First-principles data

Within r2SCAN+rVV10, triclinic Al₅GaAg₁₀F₂₈ in P1̄ is found to have a volume per atom of 12.3 Å3/atom.
Within r²SCAN, CsCl-type AgY is found to have a formation energy from the elements of -0.32 eV per atom. In the lab, AgY (Pm-3m) shows a formation enthalpy of -0.278 eV/atom.
Within r2SCAN+rVV10, the (123) surface plane of orthorhombic Mg₇Ba₆F₂₆ in Immm is found to have an ionization potential (IP) of 8.20 eV.
tetragonal CdSiSb₂ in I4̄2d was studied in DD-RSH-CAM with spin-orbit coupling, where its calculated DD-RSH-CAM direct–fundamental gap difference E_g,dir − E_g equals 0.00 eV.
Within r²SCAN, Na3Li3BeS4 in P63mc is found to have a ρ_calc of 1.99 g/cm^3, an energy above the convex hull of competing phases of 34 meV per atom and an E_coh of 3.49 eV per atom.
Within GGA-PBEsol, tetragonal Zr₃₂BC₂₄N₇ in P4/mmm is found to have a bulk modulus B of 242 GPa.
Within r2SCAN+D4, Ti15S28 in P312 is found to have a net magnetic moment μ of 0.00 μB/atom.
Within r²SCAN, BaHSi2B2O8F in Cm is found to have a net magnetic moment μ of 0.00 μB/atom.
monoclinic TiScN in C2/m was studied in r²SCAN, where its ρ_calc equals 4.21 g/cm^3, its E_coh equals 5.90 eV per atom and its electronic density of states at the Fermi level N(E_F) equals 0.366 per eV per atom.
orthorhombic Pd₅LaRbCsAs₂ in Cmcm was studied in r²SCAN, where its bulk modulus B equals 36 GPa.
Within r2SCAN+rVV10, the (211) surface plane of tetragonal ZnTl₃Cl₅ in I4/mcm is found to have a surface energy γ of 0.29 J/m2.
rhombohedral V₆Nb₂Al₆NiMgO₃₂ in R3 was studied in r2SCAN+rVV10, where its bulk modulus B equals 63 GPa.